Computed values

According to an estimate of Ce³⁺'s light (PBEsol ΔSCF and a learned potential's force constants), scheelite calcium tungstate has an estimated Stokes shift of the Ce³⁺ emission of 0.42 eV and an estimated FWHM of each of the two Ce³⁺ emission bands at 300 K of 289 meV.

According to r²SCAN, Ti5Al11 in #99 has an incompressibility of 117 GPa.

According to derived from HSE06, and from the study of doping limits (r2SCAN, against HSE06's band edges), YSc2N3 in #12 has a separation of the n-type and p-type Fermi-level pinning energies of 3.08 eV.

At the r2SCAN+rVV10 level, Na2CaSi4 in R-3m shows a total magnetic moment per atom of 0.0 μ_B/atom.

According to r2SCAN, against HSE06's band edges, P at an interstitial site (P_i) in olivine-type calcium orthogermanate has a donor energy level below the bottom of the conduction band of 2.36 eV, a defect acceptor level above the valence band edge of 3.87 eV and an energy separation between the deepest defect level and the nearest band edge of 2.63 eV.

At the r²SCAN level, a (101)-oriented surface of LiBaN in #131 shows a workfunction of 2.2 eV.

According to r²SCAN, Ta3W2 in #139 (remark: 43% if the elements aren't told apart) has a surface area fraction of the dominant form on the equilibrium crystal shape of 25 %.

At the r2SCAN+U+rVV10 level, Mn2Sb3O6Cl in #13 shows a total magnetic moment per atom of 0.0 μ_B/atom.